First-principles data

cubic Laves phase Fe2Zr by optB88-vdW -> density of electronic states g(E) within roughly 0.2 eV on either side of the Fermi level 1.028 states/eV per atom, spin polarization near E_F -19.12 %, maximum site-projected spin moment 1.641 μ_B; vs measured: ordered moment 2.11 μB (for Fe, leaving out a diffuse negative magnetisation, at 4.2 K, by polarised neutron diffraction, on a single crystal)
niobium dioxide (NbO2) (space group I41/amd, No. 141), -1.5% biaxial strain in the (001) plane, other dimensions held by GGA-PBE -> density of electronic states g(E) within roughly 0.2 eV on either side of the Fermi level 0.234 states/eV per atom, strain energy per atom 12.55 meV atom⁻¹, avg. in-plane stress (+ = tension) -11.39 GPa
TiF (space group P42/mmc), at 10 GPa by GGA-PBEsol -> density of electronic states g(E) within roughly 0.2 eV on either side of the Fermi level 0.979 states/eV per atom, mean carrier speed at the Fermi energy 2.673 10⁵ m/s
SnHg4Se5 (space group I4/mmm, No. 139) by MS2 -> density of electronic states g(E) within roughly 0.2 eV on either side of the Fermi level 0.290 states/eV per atom
Al2YTiO6 (space group R32, No. 155) by GGA-PBEsol -> density of electronic states g(E) within roughly 0.2 eV on either side of the Fermi level 0.282 states/eV per atom, spin polarization near E_F 100 %, maximum site-projected spin moment 0.917 μ_B
Cu3Sn (space group Fm-3m), on the lattice of Ge3Sn by GGA-PBEsol -> density of electronic states g(E) within roughly 0.2 eV on either side of the Fermi level 0.317 states/eV per atom, mean carrier speed at the Fermi energy 8.743 10⁵ m/s
PtTe (space group P42/mmc, No. 131) by WC -> density of electronic states g(E) within roughly 0.2 eV on either side of the Fermi level 0.148 states/eV per atom, mean carrier speed at the Fermi energy 3.609 10⁵ m/s
VYO3 (space group Imma, No. 74) by r²SCAN+rVV10 -> density of electronic states g(E) within roughly 0.2 eV on either side of the Fermi level 0.407 states/eV per atom, spin polarization near E_F 100 %, maximum site-projected spin moment 1.820 μ_B; vs measured: VYO3 (phase not stated): ordered moment 1 μB (for V, C-type phase between 77 and 116 K, noncollinear, neutron scattering)
AlAu (space group Fd-3m, No. 227) by SCAN -> density of electronic states g(E) within roughly 0.2 eV on either side of the Fermi level 0.536 states/eV per atom, mean carrier speed at the Fermi energy 7.847 10⁵ m/s
Ni3Al4 (space group Cm) by GGA-PBEsol -> density of electronic states g(E) within roughly 0.2 eV on either side of the Fermi level 0.333 states/eV per atom
Ta4Ge3 (space group C2/m, No. 12) by DFT-LDA -> density of electronic states g(E) within roughly 0.2 eV on either side of the Fermi level 0.624 states/eV per atom
Pb4C3Ge (space group P-4m2), at 2 GPa by r²SCAN (remark: doubtful) -> density of electronic states g(E) within roughly 0.2 eV on either side of the Fermi level 0.161 states/eV per atom
HfN (space group P63/mmc) by DFT-LDA -> density of electronic states g(E) within roughly 0.2 eV on either side of the Fermi level 0.257 states/eV per atom, mean carrier speed at the Fermi energy 5.027 10⁵ m/s
beta-tungsten carbide, -1.5% biaxial strain in the (110) plane by rev-vdW-DF2 -> density of electronic states g(E) within roughly 0.2 eV on either side of the Fermi level 0.526 states/eV per atom, strain energy per atom 9.338 meV atom⁻¹, avg. in-plane stress (+ = tension) -9.980 GPa
MnFeNi6 (space group Fm-3m) by AM05 -> density of electronic states g(E) within roughly 0.2 eV on either side of the Fermi level 0.822 states/eV per atom, spin polarization near E_F -26.94 %, maximum site-projected spin moment 3.138 μ_B
FeKSSe (space group Cc, No. 9), +3.6% biaxial strain in the (001) plane by WC (remark: not the ground state) -> density of electronic states g(E) within roughly 0.2 eV on either side of the Fermi level 0.518 states/eV per atom, spin polarization near E_F 52.35 %, maximum site-projected spin moment 2.147 μ_B